Simulation summary

GaNi2Cd (#123) by SevenNet-l3i5 (machine-learned potential) → cell volume per atom 14 Å³/atom
AlIr2Mo (#123) by AM05 → cell volume per atom 14 Å³/atom
In2Zr2Sc4ON (#139) by DFT-HSE06 → cell volume per atom 18 Å³/atom
Cu2AuMg (#119) by rSCAN → cell volume per atom 14 Å³/atom
ordered InP0.8Sb0.2 (#119), ε_biax = -1% in the (001) plane by BEEF-vdW → cell volume per atom 28 Å³/atom
In5AlP2As4 (R3) by MACE-MPA-0 (machine-learned potential) → cell volume per atom 27 Å³/atom
VRuHfSi2 (#119) by DFT-HSE06 (remark: doubtful) → cell volume per atom 15 Å³/atom
lanthanum aluminum germanide (#191) by MS2 → cell volume per atom 24 Å³/atom [expt.: LaAlGe (I41md): volume = 23.23 Å³/atom (diffraction)]